PBE+D3(BJ) run on SnS2 (I-42d, tetragonal) finished: atomic volume = 26.3 Å³/atom
r2SCAN run on ScNi (Pm-3m, cubic), ε_biax = +3% in the (001) plane finished: D_calc = 5.357 g/cm3, mean nearest-neighbour distance = 2.755 Å, shortest bond length from Sc to its first coordination sphere = 2.755 Å, longest Sc bond length in the first coordination shell = 2.755 Å, perpendicular strain ε_⊥ along the (001) normal = -3.175 %
LDA run on AlScIn4N6 (P3m1, trigonal), under 20 GPa finished: atomic volume = 12.8 Å³/atom
HSE06@PBE run on C-type Lu2Si2O7 finished: theoretical minimum direct band gap = 6.621 eV [expt.: optical gap = 7.15 eV (10 K, exciton peak in synchrotron VUV luminescence excitation)]
WC run on Nb6CN2 (P-3m1, trigonal) (remark: doubtful: the average over energy may be far from the value at the Fermi level itself, and can even change the other way) finished: near-Fermi-level density of states (DOS, window half-width ≈ 0.2 eV) = 0.432 states/eV per atom
r2SCAN run on CaGaGeH (P3m1), +1% biaxial strain in the (0001) plane finished: frequency of the lowest Γ-point optical mode (negative values denote imaginary frequencies) = 138.8 cm-1
PBEsol run on Ni6MnV (Pmm2, orthorhombic), +4.5% [010]/[100] shear strain finished: magnetic moment per atom = 0.44 μB per atom
PBE run on rutile GeO2 (P42/mnm, tetragonal), ε_biax = +0.8% in the (001) plane finished: a-axis lattice constant = 4.522 Å, lattice parameter c = 2.894 Å, D_calc = 5.871 g/cm3, mean nearest-neighbour distance = 1.899 Å, shortest bond length from O to its first coordination sphere = 1.899 Å, longest O bond length in the first coordination shell = 1.968 Å [expt.: unstrained GeO2 (rutile, P42/mnm): a = 4.39, c = 2.86 Å, density = 6.286 g/cm³ (293 K, X-ray)]
r2SCAN run on Ag4Pt (Im-3m, cubic) finished: near-Fermi-level density of states (DOS, window half-width ≈ 0.2 eV) = 0.241 states/eV per atom
PBE run on TaVC2 (P-6, hexagonal) finished: atomic volume = 11.0 Å³/atom
PET-OMat-S (machine-learned potential) run on RbGeBrI2 (Cm), +3.6% uniaxial strain along [001] finished: atomic volume = 45.4 Å³/atom
PBE run on Ce2SnPbO6 (R3) (remark: doubtful) finished: m_h* (harmonic average over directions) = 1.983 m_e
PET-OMAD-S (machine-learned potential) run on TiSiC2 (P3m1), -1.2% biaxial strain in the (0001) plane finished: atomic volume = 11.5 Å³/atom
PBE+D3(BJ) run on AlGa2In3As6 (P-4m2, tetragonal), +3.6% [100] uniaxial strain (remark: doubtful: so small a gap may close between the k-points) finished: theoretical band-gap energy = 0.02 eV
HSE06@PBE run on SnZrS4, 2D slab, both in-plane lattice constants changed by -0.5% finished: theoretical band-gap energy = 1.11 eV
PBE run on GeZr2O6 (C2, monoclinic), +1% [001] uniaxial strain finished: a-axis lattice constant = 9.946 Å, unit-cell parameter b = 6.052 Å, lattice parameter c = 6.472 Å, D_calc = 2.994 g/cm3, mean nearest-neighbour distance = 1.853 Å, shortest bond length from O to its first coordination sphere = 1.774 Å
PW91+U run on Sr2GaMnO5F (Pmmm), +4.5% shear strain between [100] and [001] (remark: not the ground state; doubtful) finished: near-Fermi-level density of states (DOS, window half-width ≈ 0.2 eV) = 0.111 states/eV per atom, spin polarization around the Fermi energy = 17.70 %
PBEsol run on NbTiSr2O6 (P4/mmm, tetragonal), +1.6% [110] uniaxial strain finished: theoretical band-gap energy = 0.00 eV
PBE run on Al3Ni (I4/mmm, tetragonal) finished: D_calc = 4.066 g/cm3, mean nearest-neighbour distance = 2.713 Å, a-axis lattice constant = 3.837 Å, lattice parameter c = 7.746 Å, mean bond length between the Al site and its 12 nearest neighbours = 2.722 Å [expt.: Al3Ni (Pnma): density = 4 g/cm³]
PBE run on TaY2AsO8 (Cm, monoclinic), (100) in-plane biaxial strain of -3%, no out-of-plane cell relaxation (remark: doubtful) finished: m_h* (harmonic average over directions) = 4.666 m_e
rev-vdW-DF2 run on YCl (P63mc, hexagonal) finished: atomic volume = 25.6 Å³/atom
PBE0@PBE run on Sb2STe2, sheet, -2.4% biaxial strain in its plane finished: E_vac − E_VBM = 5.69 eV
PBE run on CoRh (P3m1, trigonal) (remark: not the ground state; without LO-TO splitting) finished: highest Γ-point phonon frequency = 276 cm-1
PBEsol run on FeMnMo4B4 (P4/m, tetragonal) finished: magnetic moment per atom = 0.39 μB per atom